Compound, Space group, Case, experiment, Method, Remark, Result
B1 PbS, -, +0.5% [110] uniaxial strain, unstrained PbS (Fm-3m): band gap 0.42 eV (300 K), LDA, doubtful: the gap is so narrow that the bands may be crossed or inverted, calculated bandgap energy 0.02 eV
MgVO2, C2/m, "+2% uniaxial strain along [100], other dimensions held", -, MGGAC, -, highest spin moment of any atom 2.555 μB
CdO, I4/m, -, "CdO (rocksalt, Fm-3m): highest zone-centre phonon 262 cm⁻¹ (infrared measurements)", PBEsol, without LO-TO splitting, ω_max(Γ) 540 cm^-1
NiO, R-3m, -, NiO (Fm-3m): volume 9.11 Å³/atom (diffraction), BLYP, -, volume 9.6 Å³/atom